Calculated properties

With HSE06 hybrid DFT, we obtain for Co3Mo3Nb (P-6m2, no. 187) (-1.5% [11-20] uniaxial strain) a DOS near EF (about ±0.2 eV) of 0.609 states/eV per atom. Calculations on Cu3N (Pm-3m, no. 221) ((110)-plane biaxial strain: +1.6%) with r2SCAN+D3(BJ)-ATM yield a mean atomic volume of 13.6 A^3/atom. In the lab, unstrained Cu3N (Pm-3m) shows a volume of 13.87 Å³/atom (diffraction). Calculations on In4PAsSb2 (Fmm2) with vdW-DF2 yield a calculated VBM–CBM gap of 0.00 eV. With rev-vdW-DF2, we obtain for BrFSn (C2/m, no. 12) a calculated VBM–CBM gap of 2.19 eV. With GGA-PBEsol, we obtain for Fe3N8 (R-3m, no. 166) (magnetic moments in a 120° arrangement) a mean nearest-neighbour distance of 1.434 angstrom. With PBEsol+DMFT, we obtain for Ba4Sr6CoPd (Pmmm) a largest paramagnetic-state d-shell local moment at long times of 0.924 Bohr magnetons, a largest instantaneous d-electron local moment of 1.238 Bohr magnetons and a mass enhancement factor of 1.523. Calculations on Si4Zr5 (R-3m, no. 166) ((0001)-plane biaxial strain: +2.25%) with GGA-PBEsol yield a mean atomic volume of 19.8 A^3/atom. Calculations on C6N6Na2Pt (P-31m, no. 162) ((0001)-plane biaxial strain: +0.5%) with HSE06 hybrid DFT yield a cell parameter a of 6.725 angstrom, a lattice parameter c of 6.695 angstrom, a mass per unit volume of 2.515 g/cm^3, a mean nearest-neighbour distance of 1.399 angstrom, a distance from carbon to the closest atom in its first coordination shell of 1.155 angstrom and a d_max from C to its first coordination shell of 1.155 angstrom. Calculations on Sr2GaSe4 (P21/c) with GGA-PBEsol yield an electron band mass of 0.59 m_e. With DD-RSH-CAM, we obtain for BePRb (P6_3/mmc, no. 194) a calculated VBM–CBM gap of 1.79 eV. With GGA-PBEsol, we obtain for BaCaTe2 (P4/mmm, no. 123) (at the lattice parameters of BaSrTe2) a G_VRH of 18.09 GPa, a Hill Young's modulus EH of 44.64 GPa, an elastic stiffness coefficient c11 of 50.86 GPa, an elastic stiffness coefficient c12 of 24.03 GPa and an elastic stiffness coefficient c13 of 9.06 GPa. Calculations on CaCu4P2 (R-3m, no. 166) with PET-MAD-S 1.6 (machine-learned potential) yield an elastic stiffness coefficient c44 of 26.75 GPa, a Poisson's ratio νH in the Hill approximation of 0.351, a longitudinal sound velocity vl (polycrystalline) of 4.827 km s⁻¹, a polycrystalline shear wave velocity of 2.311 km s⁻¹ and a ΘD (elastic) of 315.7 K.